DFT results

ordered InP0.5Sb0.5 (space group P-4m2, no. 115), +3.6% [100]/[001] shear strain by DFT (r2SCAN) (remark: doubtful: the gap is so narrow that the bands may be crossed or inverted) → computed band gap 0.08 eV
Cd3Se2Te (space group P3m1, no. 156), +1.5% uniaxial deformation along [0001] by DFT (r2SCAN) → computed band gap 0.53 eV
antifluorite Li2Te by rSCAN → computed band gap 2.90 eV
Ag11CuSn4 (space group Pmm2, no. 25), (001) biaxial strain, ε∥ = +2.4%, ε⊥ = 0 by DFT (LDA) → computed band gap 0.00 eV
ordered GeSe0.5S0.5 (space group Pmc2_1, no. 26) by LDA (VWN) → computed band gap 0.84 eV; vs measured: GeSe0.5S0.5 (alloy, Pnma): band gap 1.38 eV (polarised absorption and photoreflectance)
wurtzite InP by GW (G₀W₀@PBE) → computed band gap 1.27 eV; vs measured: InP (P63mc): band gap 1.42 eV (nanostructure, 300 K, photoluminescence)
ScNbSn4 (space group F222, no. 22), (010) biaxial strain, ε∥ = +3%, ε⊥ = 0 by DFT-PBE → computed band gap 0.00 eV
Li2ZrWO6 (space group R3, no. 146), -4.5% equibiaxial strain in (0001) by HSE06@PBE → computed band gap 4.95 eV